CaCu5-type GdCo5, transition: Curie
functional: the spins' linear response (PBE+U, then classical Monte Carlo)
Curie temperature by linear response: 1132 K
lab value: Curie temperature 1014 K

hexagonal Co3Ni (No. 194), transition: Curie
functional: PBE linear response, Monte Carlo
Curie temperature by linear response: 1565 K
lab value: Co3Ni (fcc, Fm-3m): Curie temperature 1255 K (specific heat)

alpha-Co (No. 194), transition: Curie
functional: PBE linear response, Monte Carlo
Curie temperature by linear response: 1513 K
lab value: Curie temperature 1390 K (approximate)

MnPdAs (P4/nmm), transition: Curie
functional: r2SCAN linear response, Monte Carlo
Curie temperature by linear response: 651 K
lab value: MnPdAs (Fe2P type, P-62m): Curie temperature 230.6 K (zero-pressure value from quadratic fit to Tc versus pressure, ac magnetic permeability)

monoclinic Cs3Co2O5 (No. 6), transition: Curie
functional: r2SCAN+U linear response, Monte Carlo
Curie temperature by linear response: 312 K

trigonal Fe4NiP (No. 164), transition: Curie
functional: r2SCAN linear response, Monte Carlo
Curie temperature by linear response: 1307 K

Cu2FeO4 (I41/amd), transition: Curie
functional: PBE linear response, Monte Carlo
Curie temperature by linear response: 1060 K

tetragonal CoOsTaO6 (No. 102), transition: Curie
functional: r2SCAN linear response, Monte Carlo
Curie temperature by linear response: 303 K

tetragonal Be4MnN4F (No. 82), transition: Curie
functional: r2SCAN linear response, Monte Carlo
Curie temperature by linear response: 60 K

orthorhombic VO2 (No. 29), transition: Curie
functional: r2SCAN linear response, Monte Carlo
Curie temperature by linear response: 402 K

CaCu5-type YCo5, transition: Curie
functional: PBE linear response, Monte Carlo
Curie temperature by linear response: 1097 K
lab value: Curie temperature 987 K

triclinic CoFeF6 (No. 2)
functional: r2SCAN linear response, Monte Carlo
Curie temperature by linear response: 464 K

rhombohedral NiO (No. 160), transition: Curie
functional: r2SCAN linear response, Monte Carlo
Curie temperature by linear response: 452 K

rhombohedral FeCo3NiAl3 (No. 166), transition: Curie
functional: PBE linear response, Monte Carlo
Curie temperature by linear response: 511 K

cubic LiMnAuAl (No. 216), transition: Curie
functional: r2SCAN linear response, Monte Carlo
Curie temperature by linear response: 989 K

rhombohedral CuCrF6 (No. 148), transition: Curie
functional: LDA linear response, Monte Carlo
Curie temperature by linear response: 430 K

tetragonal LiCo3Rh4 (No. 123), transition: Curie
functional: r2SCAN linear response, Monte Carlo
Curie temperature by linear response: 1120 K

monoclinic AgCrF5 (No. 15), transition: Curie
functional: PBE+U linear response, Monte Carlo
Curie temperature by linear response: 206 K